Calculated properties

ilmenite-type NaNbO₃ (No. 148), element: Na | PBEsol | binding energy of the loosest Na atom: 5.14 eV | voltage for the loosest Na atom: 5.14 V | volume that the loosest Na atom takes up: -6.7 Å³ | change of the cell's net moment with one Na atom removed: 1 μB | voltage at which the first Na leaves: 5.14 V
Ba₂CdSnO₅ (No. 46) | r2SCAN | shear modulus: 46 GPa | Young's modulus: 118 GPa
(131)-oriented Ca₂SbN₃ surface (No. 12) | r2SCAN+rVV10 | surface energy: 1.00 J/m2
Hf2O(AsO4)2 (Cmce) | r2SCAN | theoretical band gap: 4.87 eV
BaZnGe (P-6m2) | r2SCAN | volume: 27.5 Å³/atom [experiment: BaZnGe (P63/mmc): volume = 27.68 Å³/atom (diffraction)]
HfTi₃O₈ (No. 2) | r2SCAN+rVV10 | density: 5.00 g/cm³ | energy above competing phases: 40 meV/atom | cohesive energy: 7.15 eV/atom
Ga₆Te₅Se (No. 189) | the study of doping limits (r2SCAN+rVV10, against HSE06's band edges) | p-type doping limit above the valence-band top: -1.09 eV
Ag3CuIn2(SO4)6 (P-1) | r2SCANh (remark: the magnetic order is undecided) | largest atomic moment: 0.80 μB | magnetisation: 0.05 T | lead of parallel spins over the best other order: -1 meV per magnetic atom